MoP (P-6m2), at 5 GPa | PET-MAD-S 1.6 (machine-learned potential) | volume: 14.1 Å³ per atom [measured: MoP (P-6m2) at ambient pressure: volume = 14.35 Å³/atom (diffraction)]
Ag₅CuSn₂ (No. 25), under biaxial strain of -3% in the (001) plane | MACE-MPA-0 (machine-learned potential) | volume: 18.3 Å³ per atom
LiO₃Ta (No. 63) | GGA-PBE | volume: 14.4 Å³ per atom [measured: LiO3Ta (R3c): volume = 10.56 Å³/atom (diffraction)]
CsK4 (C2/m) | DFT-LDA | volume: 69.9 Å³ per atom
Br₂I₂MgZn (No. 25) | PBE+D3(BJ) | volume: 33.3 Å³ per atom
Cd₂MgO₆Zn₃ (No. 8), under biaxial strain of +2% in the (100) plane | SevenNet-l3i5 (machine-learned potential) | volume: 14.0 Å³ per atom
Co₃Ge₂SiTi₃ (No. 189) | revPBE | volume: 13.7 Å³ per atom
MnVO3 (P21/c) | PBE+U | volume: 10.5 Å³ per atom
SiZr (No. 65) | GGA-PBEsol | volume: 17.5 Å³ per atom [measured: SiZr (Cmcm): volume = 17.49 Å³/atom (diffraction)]
CdSeSn₂Te₂ (No. 156) | GGA-PBE | volume: 29.6 Å³ per atom
HfNbO₈Ti₂ (No. 8), under biaxial strain of +0.75% in the (001) plane | GGA-PBEsol | volume: 13.1 Å³ per atom
HNi₂ (No. 166), ε_[0001] = +0.5%, uniaxial | PET-OMat-S (machine-learned potential) | volume: 7.8 Å³ per atom